Task: estimate the GGA-PBE result for CaRhO2S (space group P4/mmm).
Answer: formation energy -1.08 eV/atom

Q: What does r²SCAN give for a sheet of Sb4Se3Te3?
A: The effective mass of electrons is 0.13 m_0.

Task: estimate the MACE-MPA-0 (machine-learned potential) result for Al2 Cu1 Ir1 (space group P4/mmm) (remark: without LO-TO splitting).
Answer: highest Γ-point phonon frequency 358 1/cm

Task: estimate the GGA-PBEsol result for CaCoO2 (space group P4/mmm).
Answer: mean density of states in a window of roughly ±0.2 eV centred on EF 0.735 states/eV per atom, mean magnitude of the group velocity on the Fermi surface 2.841 10⁵ m/s, degree of spin polarisation around EF -74.62 % and maximum site-projected spin moment 1.752 μ_B

Task: estimate the r²SCAN result for Cd2 Mg1 O6 Zn3 (space group Cm) (+3.6% (100) biaxial strain, out-of-plane dimension fixed).
Answer: effective mass of electrons 0.17 m_0

Q: What does GGA-PBEsol give for In3 O6 Sb1 (space group R3)?
A: The formation energy is -1.52 eV/atom.

Q: What does HSE06@PBE give for Al1 Ga2 Lu1 O6 (space group R3)?
A: The computed smallest direct gap is 5.361 eV.

Q: What does HSE give for defect chalcopyrite CdAl₂Te₄ (space group I4̄) (+3% equibiaxial strain in (001))?
A: The computed smallest direct gap is 2.454 eV.

Q: What does PBE+U give for Co2 In2 O5 (space group P6₃/mmc)?
A: The magnetization M is 0.00 μ_B/atom.

Task: estimate the GGA-PBE result for I1 Ni2 P1 (space group Cm) (+2.4% equibiaxial strain in (001)).
Answer: mean density of states in a window of roughly ±0.2 eV centred on EF 0.685 states/eV per atom, strain-induced change in total energy 11.01 meV per atom and mean in-plane stress (negative in compression) 3.935 GPa

Q: What does GGA-PBEsol give for a 2D form of Bi1 Nb1 O6 Sn2?
A: The computed smallest direct gap is 2.789 eV.

Task: estimate the GGA-PBE result for Al2 N1 P1 (space group P3m1).
Answer: Voigt–Reuss–Hill shear modulus 56.74 GPa, Hill-averaged Young's modulus 145.5 GPa, C11 179.2 GPa, C12 76.83 GPa, C13 61.54 GPa and C33 248.7 GPa

Q: What does r²SCAN give for Al6 Ni3 Rh2 Ru1 (space group Pmm2) (remark: doubtful: it includes the strain energy of another functional's geometry)?
A: The formation energy is -0.83 eV/atom.

Task: estimate the r²SCAN result for SbNbO4 (space group Pna21) (-0.5% biaxial strain in the (001) plane) (remark: without LO-TO splitting).
Answer: highest Γ-point phonon frequency 900 1/cm

Q: What does GGA-PBE give for Ge1 S4 Si1 (space group I4̄) (+3.6% axial strain in the [110] direction)?
A: The strain-induced change in total energy is 2.242 meV per atom and the uniaxial stress (+ tensile, − compressive) is 0.824 GPa.

Q: What does SevenNet-l3i5 (machine-learned potential) give for Ag1 O4 Re1 (space group I4₁/a)?
A: The C44 is 2.98 GPa, the Poisson's ratio (Voigt–Reuss–Hill average) is 0.425, the longitudinal sound velocity vl (polycrystalline) is 2.163 km s⁻¹, the polycrystalline transverse sound velocity is 0.780 km s⁻¹ and the Debye temperature derived from elastic moduli is 106.5 K.

Q: What does GGA-PBEsol give for Ge3 Ni1 Ru5 Si3 (space group Imm2) (+0.8% axial strain in the [010] direction)?
A: The volume is 12.8 A^3/atom.

Task: estimate the rVV10 result for B1 N2 Sb1 (space group C2/m) (+2.4% equibiaxial strain in (100)).
Answer: volume 14.5 A^3/atom

Q: What does PBE+D3 give for PbSnO2 (space group P4mm) (+2% uniaxial strain along [001])?
A: The hole conductivity effective mass (directional harmonic mean) is 1.958 m_0, the strain-induced change in total energy is 0.528 meV per atom and the uniaxial stress (+ tensile, − compressive) is 0.409 GPa.

Q: What does rev-vdW-DF2 give for Mg1 O4 Sn3 (space group P4mm)?
A: The effective mass of electrons is 0.49 m_0.

Q: What does GGA-PBEsol give for B2 CoTi (space group Pm-3m)?
A: The volume is 12.8 A^3/atom.

Task: estimate the rev-vdW-DF2 result for O4 Ta1 Y1 (space group P4̄m2) (under an applied pressure of 4.5 GPa).
Answer: computed electronic band gap 2.36 eV
In experiments on O4 Ta1 Y1 (phase not stated) at ambient pressure, the optical gap is 5.0 eV (luminescence excitation spectrum).

Task: estimate the GGA-PBE result for In3GaTe2Se2 (space group F222) (+1% biaxial strain in the (100) plane) (remark: doubtful: the gap is so narrow that the bands may be crossed or inverted).
Answer: computed smallest direct gap 0.111 eV

Q: What does LAK give for As1 Ga2 In3 N4 (space group Imm2)?
A: The mean density of states in a window of roughly ±0.2 eV centred on EF is 0.080 states/eV per atom.

Task: estimate the SCAN result for C2 N3 Nb2 Ti3 (space group R3m) (+2.25% equibiaxial strain in (0001)).
Answer: mean density of states in a window of roughly ±0.2 eV centred on EF 0.390 states/eV per atom, strain-induced change in total energy 16.07 meV per atom and mean in-plane stress (negative in compression) 11.12 GPa

Task: estimate the DFT-LDA result for Al1 B3 N4 (space group Pmm2).
Answer: computed electronic band gap 2.21 eV

Q: What does GGA-PBE give for K1 Li1 O1 (space group F4̄3m)?
A: The formation energy is -1.04 eV/atom.

Task: estimate the GGA-PBE result for rutile SnO2 (space group P42/mnm) (+1.5% uniaxial strain along [001], other dimensions held).
Answer: strain-induced change in total energy 2.954 meV per atom and uniaxial stress (+ tensile, − compressive) 5.314 GPa

Task: estimate the GGA-PBEsol result for C1 N4 Ti4 V1 (space group Immm) (-0.5% equibiaxial strain in (001)).
Answer: mean density of states in a window of roughly ±0.2 eV centred on EF 0.441 states/eV per atom, strain-induced change in total energy 0.962 meV per atom and mean in-plane stress (negative in compression) -3.259 GPa

Task: estimate the GLLB-SC result for SiO2 (space group C2) (+1.5% biaxial strain in the (001) plane) (remark: doubtful).
Answer: hole conductivity effective mass (directional harmonic mean) 5.675 m_0

Q: What does r2SCAN+D4 give for C1 Mg2 (space group Fm3̄m) (-3.6% axial strain in the [001] direction)?
A: The effective mass of electrons is 0.27 m_0.

Task: estimate the PBE+D3(BJ) result for Ge1 Te1 Zr1 (space group P4/nmm).
Answer: unit cell dimension a 3.847 Å, cell parameter along the c axis 8.562 Å, volumetric mass density 7.640 g cm⁻³ and mean NN distance 2.844 Å
As measured, Ge1 Te1 Zr1 (P4/nmm) has a = 3.866, c = 8.599 Å (tetragonal ZrSiS-type, single crystal, X-ray diffraction) and a density of 7.66 g/cm³ (tetragonal, X-ray density).